First-principles data

[GGA-PBE] NbFeBa₂O₆ (space group No. 38): magnetic moment per atom = 0.43 μ_B/atom
[GGA-PBE] L12 Ir₃Ta: electronic density of states near the Fermi level (within about 0.2 eV) = 0.368 states/eV per atom, Fermi-surface average of v_F = 5.987 10⁵ m/s
[MACE-MPA-0 (machine-learned potential)] Lu₂Si₃N₄O₃ (space group No. 113): isotropic shear modulus μ (Hill approximation) = 85.02 GPa, VRH Young's modulus = 215.4 GPa, stiffness matrix element C11 = 279.1 GPa, stiffness matrix element C12 = 115.3 GPa, stiffness matrix element C13 = 70.16 GPa, stiffness matrix element C33 = 317.4 GPa
[PET-MAD-S 1.6 (machine-learned potential)] delafossite AgTaN2 (space group R-3m), +1% biaxial strain in the (11-20) plane: total energy per atom referenced to zero strain = 3.360 meV atom⁻¹, average in-plane normal stress (+ tensile, − compressive) = 3.950 GPa
[GGA-PBEsol] δ′-Ti2N (space group I41/amd): electronic density of states near the Fermi level (within about 0.2 eV) = 0.421 states/eV per atom
[GGA-PBEsol] Pb₃La₅Cl (space group No. 193): formation energy per atom = -0.97 eV/atom
[LDA] LaZrBr2 (space group R3m), -0.5% biaxial strain in the (0001) plane: cell volume per atom = 27.7 Å³ per atom
[r²SCAN] MnCaSi (space group No. 129), uniaxially strained by +1.5% along [001]: electronic density of states near the Fermi level (within about 0.2 eV) = 0.625 states/eV per atom, spin polarisation of the electronic states near the Fermi level = -43.30 %, maximum site-projected spin moment = 2.609 μ_B [lab value: unstrained MnCaSi (P4/nmm): ordered moment 3.27 μB (powder, for Mn, neutron diffraction)]